Sc6NbO12 (space group R-3) / r2SCAN / V/N 11 A^3/atom
Tl2B12H12 (space group Fm-3) / HSE06 / calculated Eg 5.2 eV
Ba6In2O (space group #14) / r2SCAN / V/N 40 A^3/atom
PrScGe (space group #139) / r2SCAN / ρ 5.66 g cm⁻³ / formation energy ΔEcp relative to the most competing phases -45 meV atom⁻¹ / DOS at EF 0.49 per eV per atom
AgFeV2O7 (space group #2) / r2SCAN+U / net magnetization 0.0 μB/atom
BaCu2SnSe4 (space group #40) / AMSET without the carriers' screening of phonons (r2SCAN's bands fitted to HSE06's, with spin-orbit coupling) / relative contribution of polar optical phonons to electron scattering in the pure crystal at 900 K 91 % / best-to-worst-axis S²σ ratio at 900 K from AMSET, at the electron concentration that maximizes the best-axis S²σ 4.0 / AMSET-calculated best-axis power factor (PF) at 900 K, maximized over electron concentration 8.8 μW/(cm K²) / n-type electrical conductivity from AMSET at a carrier density of 10¹⁹ cm⁻³ and T = 900 K 23 S/cm / μn from AMSET at 900 K and 10¹⁹ electrons/cm³ 14 cm²/Vs
CuAlSeS(1 1 0) (space group #24) / r2SCAN / E_surf 0.5 J/m^2
V3C (space group Immm) / r2SCAN (remark: the magnetic order is undecided) / net magnetization 0.0 μB/atom
Y5As4S (space group #71) / isotropic Eliashberg theory in r2SCAN / superconducting critical temperature Tc from the isotropic Eliashberg equations 0.0 K
KScS2 (space group #166) / r2SCAN+rVV10 / formation energy -2.1 eV/atom
Th3C2O (space group #71) / r2SCAN with the coupling to phonons / r2SCAN Sommerfeld coefficient 8.86 mJ/(mol K²)
anticotunnite Na2S / rev-vdW-DF2 / V/N 21 A^3/atom [measured: Na2S (Fm-3m): volume 23.39 Å³/atom (diffraction)]
La9In3C2 (space group #123) / r2SCAN / shear modulus G 31 GPa / elastic modulus 77 GPa
ScCrSbO6 (space group #9) / r2SCAN+U / calculated Eg 0.6 eV
CuZnW2O8 (space group #1) / HSE06 / calculated Eg 3.6 eV
CeAs(1 0 0) (space group #225) / r2SCAN / vacuum work function 3.3 eV
AgCdInPo3 (space group Cm) / r2SCAN+rVV10 / shear modulus G 10 GPa / elastic modulus 27 GPa
cubic BaTiO3 / MPB, on r2SCAN with the gap of HSE06 / shortest anomalous-dispersion wavelength λ_min of a waveguide 704 nm
HfZr2N (space group #20), spin-orbit: if heavy / the Boltzmann equation for a metal (on r2SCAN's electron-phonon coupling, with PBEsol's spin-orbit correction) / ρph(300 K) 67.83 micro-ohm cm / phonon-limited resistivity at room temperature along the most conductive direction (r2SCAN, with any spin-orbit correction) 47.27 micro-ohm cm / resistivity anisotropy ρ_max/ρ_min (r2SCAN, with any spin-orbit correction) 2.01 / electron mean free path λ at room temperature (r2SCAN, with any SOC correction) 6.0 nm / Drude relaxation time at room temperature (r2SCAN, with any spin-orbit correction) 16.4 fs / r2SCAN square-wire resistivity ρ (w = 8 nm, T = 300 K, any SOC correction included) 71.0 micro-ohm cm
Li3Ta4O12 (space group #1) / HSE06, on the structure from r2SCAN / electronic contribution to the dielectric constant 4.60
RbBaMn4As4 (space group #123) / r2SCAN+DMFT at 600 K with no U on the anions and a fixed double counting, paramagnetic, from the conductivity under 0.5 eV / effective plasma frequency ωp from the DMFT optical spectral weight below 0.5 eV 1.92 eV
Hf2CBi (space group #194) / r2SCAN / electrical resistivity at 300 K 19 micro-ohm cm
La3ZnSi3 (space group #63) / r2SCAN / formation energy -0.7 eV/atom
K3SiF7(3 1 0) (space group #127) / r2SCAN+rVV10 / E_surf 0.4 J/m^2